[HSE06] AlAuPd2 in No. 123: elastic constant C13 = 142.3 GPa, elastic constant C33 = 193.2 GPa, elastic constant C44 = 74.76 GPa, Poisson's ratio (Hill average) = 0.361, longitudinal speed of sound in a polycrystal = 4.310 km/s, transverse speed of sound in a polycrystal = 2.007 km/s
[PBEsol] rutile NbO2 in P42/mnm: density of states within about 0.2 eV of the Fermi level = 0.496 states/eV per atom
[SevenNet-l3i5 (machine-learned potential)] B1 ScSe: volume = 20.6 Å³ per atom; vs expt.: volume = 20.09 Å³/atom (diffraction)
[MACE-MPA-0 (machine-learned potential)] Ca6HfSe2S6 in Fm-3m: formation energy = -2.01 eV per atom